Calculated properties

DFT-HSE06 run on CoAlSi (No. 11), P = 3 GPa finished: calculated energy band gap = 0.00 eV
SOGGA11-X run on Zr2TiGeO8 (Pmmm) finished: calculated energy band gap = 4.99 eV
DFT-HSE06 run on ordered In₀.₅Ga₀.₂₅Al₀.₂₅P (No. 115) finished: calculated energy band gap = 2.19 eV [lab value: In0.5Ga0.25Al0.25P (alloy, F-43m): band gap = 2.25 eV (disordered alloy, at direct-indirect crossover composition)]
DFT-HSE06 run on Y2Sc2CAs2 (I4/mmm) finished: calculated energy band gap = 0.00 eV
DD-RSH-CAM run on CdSiGeO5 (C2/c) finished: calculated energy band gap = 5.61 eV
evGW@r2SCAN run on Sc₃GaO₆ (No. 164), lattice fixed to that of Sc₃InO₆ finished: calculated energy band gap = 4.32 eV
DFT-HSE06 run on MnP-type nickel monosilicide (No. 62), -1% [100] uniaxial strain finished: calculated energy band gap = 0.00 eV [lab value: unstrained NiSi (Pnma): band gap = 0 eV (a metal, no gap)]
DD-r2SCANH+SOC run on ordered CdSe₀.₆Te₀.₄ (No. 44), (010) in-plane biaxial strain of -0.8% finished: calculated energy band gap = 1.45 eV [lab value: CdSe0.6Te0.4 (hexagonal, P63mc): band gap = 1.55 eV (film, optical absorption)]